First-principles data

InVO4 (space group Cmcm) / N12 / V/N 13.6 Å3/atom; vs observed: volume 13.53 Å³/atom (diffraction)